Calculated properties

[GGA-PBEsol] cubic NiSe (Fm-3m, cubic), biaxially strained by +1% in the (001) plane: calculated VBM–CBM gap = 0.00 eV
[HSE] cubic SrSnO₃: calculated VBM–CBM gap = 3.02 eV [measured: SrSnO3 (Pnma): band gap 3.93 eV]
[TPSS] rhombohedral BaNi₂V₂O₈ (R-3, rhombohedral): calculated VBM–CBM gap = 1.43 eV
[GGA-PBEsol] tetragonal Au₂ZnGeS₄ (I-42m, tetragonal), under an applied pressure of 4.5 GPa: calculated VBM–CBM gap = 0.00 eV
[GW (G₀W₀@PBEsol)] zinc-blende GaAs, biaxially strained by -3% in the (001) plane: calculated VBM–CBM gap = 0.99 eV [measured: unstrained GaAs (sphalerite, F-43m): band gap 1.43 eV (at Γ)]
[DFT-LDA] trigonal MgHgZn₂O₄ (P3m1, trigonal), shear strain of +6.75% between the [0001] and [1-100] directions: calculated VBM–CBM gap = 0.32 eV
[HSE] orthorhombic BaSrTa₂O₆ (Amm2, orthorhombic): calculated VBM–CBM gap = 0.00 eV
[GW (G₀W₀@PBE)] rhombohedral PCl₃ (R-3, rhombohedral), under an applied pressure of 1 GPa: calculated VBM–CBM gap = 5.84 eV
[GW (G₀W₀@PBE)] TiSnO4 (Pnc2): calculated VBM–CBM gap = 4.20 eV
[GW (G₀W₀@PBE)] tetragonal ZnSnO₂ (P4mm, tetragonal), under an applied pressure of 6 GPa: calculated VBM–CBM gap = 1.23 eV
[PBE0] RbO3Cl (R3m), +1.6% uniaxial strain along [1-100], other dimensions held: calculated VBM–CBM gap = 7.78 eV
[GGA-PBEsol] spinel CdAl₂Se₄: calculated VBM–CBM gap = 1.16 eV [measured: CdAl2Se4 (I-4): band gap 3.08 eV (13 K, optical energy gap)]
[HSE06@PBE] α-PbSnF4 (P4/nmm): calculated VBM–CBM gap = 4.13 eV [measured: PbSnF4 (fluorite, Fm-3m): band gap 3.5 eV (quenched to room temperature)]
[HSE03] ScTaO4 (P-4m2), at 10 GPa: calculated VBM–CBM gap = 3.79 eV
[HSE] c-In₂O₃: calculated VBM–CBM gap = 2.60 eV [measured: band gap 2.8 eV (cubic)]
[PW91] tetragonal RhPt (P4/mmm, tetragonal), biaxially strained by +0.8% in the (110) plane: calculated VBM–CBM gap = 0.00 eV
[DFT-LDA] orthorhombic NbMo (Cmmm, orthorhombic): calculated VBM–CBM gap = 0.00 eV
[GW (G₀W₀@PBEsol)] orthorhombic SrPbZr₂O₆ (Pmm2, orthorhombic), biaxially strained by +1.6% in the (010) plane: calculated VBM–CBM gap = 4.46 eV
[HSE06@PBE] InAlO3 (R32): calculated VBM–CBM gap = 4.23 eV
[GW (G₀W₀@LDA)] AlN (P63/mmc): calculated VBM–CBM gap = 6.52 eV [measured: AlN (wurtzite, P63mc): band gap 6.2 eV (298 K)]
[GGA-PBE] trigonal Ga₅AlN₄P₂ (P3m1, trigonal), -4.5% biaxial (0001) strain at constant perpendicular cell length: calculated VBM–CBM gap = 0.00 eV
[GGA-PBE] monoclinic ZrTaNbN₃ (C2, monoclinic): calculated VBM–CBM gap = 0.00 eV
[GGA-PBE] monoclinic Sc₄AlInN₆ (C2/m, monoclinic), uniaxially strained by +1% along [010]: calculated VBM–CBM gap = 0.93 eV
[HSE06@PBE] orthorhombic Hf₃ZrO₈ (Pmm2, orthorhombic), biaxially strained by +1.6% in the (001) plane: calculated VBM–CBM gap = 6.09 eV
[PBEsol+U] orthorhombic RuVO₄ (Cmmm, orthorhombic), biaxially strained by +0.5% in the (001) plane: calculated VBM–CBM gap = 0.00 eV
[DFT-LDA] tetragonal Sc₄CuAgAl₂ (P4/mmm, tetragonal), biaxially strained by -2% in the (001) plane: calculated VBM–CBM gap = 0.00 eV
[GGA-PBEsol] Mo2CoNi (Pmmm): calculated VBM–CBM gap = 0.00 eV
[r²SCAN] monoclinic SbFeO₂F₂ (C2/c, monoclinic), under an applied pressure of 2 GPa (remark: doubtful): calculated VBM–CBM gap = 1.09 eV
[rev-vdW-DF2] trigonal W₄SeTe₇ (P3m1, trigonal), uniaxially strained by -2% along [1-100]: calculated VBM–CBM gap = 0.64 eV
[GGA-PBEsol] hexagonal MoFeSn (P6₃/mmc, hexagonal): calculated VBM–CBM gap = 0.00 eV
[HSE] orthorhombic TiSiO₄ (Cmmm, orthorhombic), +2% biaxial (001) strain at constant perpendicular cell length: calculated VBM–CBM gap = 2.62 eV
[revPBE] SnI₂, 2D form: calculated VBM–CBM gap = 2.11 eV